Calculated properties

compound & space group & case & experiment & theory & result \\
\hline
beryllium gallium oxide Be$_{2}$Ga$_{2}$O$_{5}$ & P2$_{1}$ & - & - & r2SCAN & magnetization M 0.0 μ_B/atom \\
yttrium tungsten oxide Y$_{2}$WO$_{6}$ & P2$_{1}$2$_{1}$2$_{1}$ & - & Y2WO6 (P2/c): formation enthalpy = -2929 kJ/mol, or -3.373 eV/atom & r2SCAN & ΔH$_{f}$ -3.3 eV per atom \\
calcium oxide CaO & P6$_{3}$/mmc & - & CaO (Fm-3m): volume = 13.94 Å³/atom (298 K, diffraction) & r2SCAN+rVV10 & volume per atom 14 Å³/atom \\
sodium bismuth chromium oxide NaBiCr$_{2}$O$_{8}$ & I$\bar{4}$m2 & - & - & r2SCAN & volume per atom 14 Å³/atom \\
OsSb2 & Pnnm & - & - & Boltzmann equation in r2SCAN & average κ$_{L}$ at 300 K (BTE, r2SCAN) 25.49 W/mK \\
KTbGeS$_{4}$ & P2$_{1}$ & - & volume = 25.19 Å³/atom (298 K, diffraction) & r2SCAN & volume per atom 26 Å³/atom \\
thallium barium sulfide Tl$_{2}$BaS$_{2}$ & R$\bar{3}$m & - & - & r2SCAN+rVV10 with independent particles and r2SCAN+rVV10's gap, at long wavelengths & zero-frequency birefringence at the independent-particle level 0.028; static refractive index in the independent-particle approximation 2.74 \\
β-SrSi2 & I41/amd & - & SrSi2 (P4332): band gap = 0.04 eV (polycrystal, electrical transport) & r2SCAN & calculated bandgap 0.0 eV \\
ZrTe$_{2}$I$_{2}$ & C2/m & - & - & r2SCAN+rVV10 & largest principal effective mass of holes 6.83 m_0; VB1–VB2 splitting at the VBM 0.23 eV; closest approach in energy of the next band to the lowest conduction band in the vicinity of the CBM 0.28 eV; minimum splitting between the top two valence bands near the VBM 0.13 eV; complexity factor N$_{v}$*K* for electrons 3.4 \\
Na3InP2 & P21/c & - & - & r2SCAN & direction-averaged CLTE at 300 K (full QHA with r2SCAN) 25.2 ppm/K; absolute ratio of negative- to positive-Grüneisen mode contributions to thermal expansion at 300 K, calculated with r²SCAN 0.0 %; E·⟨α$_{L}$⟩² (⟨α$_{L}$⟩ from r2SCAN at T = 300 K) 28.0 J/(m³ K²) \\
Nb$_{6}$Cu$_{4}$Ga$_{3}$ intermetallic & C2/m & - & - & r2SCAN & magnetization M 0.0 μ_B/atom \\
Nd$_{3}$Dy(BO$_{3}$)$_{4}$ & Pm & - & - & r2SCAN & ΔH$_{f}$ -3.3 eV per atom \\
CsHgBi intermetallic & P6$_{3}$/mmc & - & - & r2SCAN+rVV10 & volume per atom 42 Å³/atom \\
Sc$_{2}$Cr$_{4}$InGa intermetallic & R$\bar{3}$m & - & - & r2SCAN+rVV10 & ρ$_{calc}$ 5.86 g/cc; formation energy with respect to competing phases 68 meV atom⁻¹; E$_{coh}$ per atom 3.89 eV per atom \\
CsPHF$_{5}$ & P1 & - & - & r2SCAN & calculated bandgap 8.2 eV \\
zinc telluride Zn$_{3}$Te & Pm$\bar{3}$m & - & - & r2SCAN+rVV10 & spectral width of the hyperbolic region 0.00 eV; C*$_{ab}$ 6; L* value 88; a* (+ red, − green) 4; color coordinate b* 4; minimum principal-axis plasma energy ħω_p,min 8.99 eV \\
iridium beryllium boride Ir$_{2}$BeB$_{2}$ & I4/mmm & - & - & r2SCAN+rVV10 & magnetization M 0.0 μ_B/atom \\
potassium lithium selenide KLi$_{5}$Se$_{3}$ & P3m1 & - & - & HSE06 & calculated bandgap 3.6 eV \\
NaH2Se(SeH) & Cc & - & - & rev-vdW-DF2 & ΔH$_{f}$ -0.2 eV per atom \\
CaMgNiH4 & P213 & carriers: electrons & - & HSE06 with spin-orbit coupling where it matters & effective mass of electrons 1.69 m_0 \\
orthorhombic RbCaF$_{3}$ & - & - & RbCaF3 (cubic perovskite, Pm-3m): density = 3.429 g/cm³ (298 K, X-ray density) & vdW-DF3-opt2 & ρ$_{calc}$ 3.48 g/cc; formation energy with respect to competing phases -12 meV atom⁻¹ \\
ScGaCl4 & P2/c & - & - & r2SCAN+D4 & formation energy with respect to competing phases 80 meV atom⁻¹ \\
LuCuAl intermetallic & P$\bar{6}$2m & - & - & r2SCAN+rVV10 & spectral width of the hyperbolic region 0.00 eV; C*$_{ab}$ 2; L* value 78; a* (+ red, − green) 1; color coordinate b* -1; minimum principal-axis plasma energy ħω_p,min 4.07 eV \\
rubidium lithium molybdenum oxide RbLiMoO$_{4}$ & Pc & - & - & HSE06 & calculated minimum direct band gap 6.11 eV \\